VSiO(PO4)2 (P4/ncc): calculated and measured properties

Volume. Calculations give 11.97 Å³/atom with r2SCAN+U. Experiment gives 12.02 Å³/atom (diffraction).